{"formula": "Na2NbNO6", "sg": "R32", "case": "7.5 GPa", "xc": "HSE06@PBE", "theoretical energy band gap [eV]": 3.1}
{"formula": "Ca3Li3SbPAs", "sg": "P-6", "xc": "DFT (LDA)", "theoretical energy band gap [eV]": 1.0}
{"formula": "vacancy-ordered double perovskite Rb2SnCl6", "case": "+3% [110] uniaxial strain", "xc": "GW (G0W0 from PBE)", "theoretical energy band gap [eV]": 5.0, "experimental value": "unstrained Rb2SnCl6 (Fm-3m): optical gap 4.42 eV (powder, diffuse reflectance)"}
{"formula": "Hf2MoN3", "sg": "P-3m1", "case": "biaxial ε∥ = -1.2%, (0001) plane", "xc": "DFT-PBE", "theoretical energy band gap [eV]": 0.0}
{"formula": "LaScO3", "sg": "P3m1", "xc": "GW (G0W0 from PBE)", "theoretical energy band gap [eV]": 5.4, "experimental value": "LaScO3 (Pnma): band gap 6.0 eV (onset of optical conductivity)"}
{"formula": "Li4TaCo3O8", "sg": "R-3m", "xc": "DFT-HSE06", "remark": "doubtful: the gap is so narrow that the bands may be crossed or inverted", "theoretical energy band gap [eV]": 0.1}
{"formula": "TiWO5", "sg": "Pmn21", "case": "+1% biaxial strain in the (001) plane, other dimensions held", "xc": "DFT-PBEsol", "theoretical energy band gap [eV]": 0.9}
{"formula": "InGa3SeS3", "sg": "P3m1", "xc": "HSE06@PBE", "theoretical energy band gap [eV]": 1.9}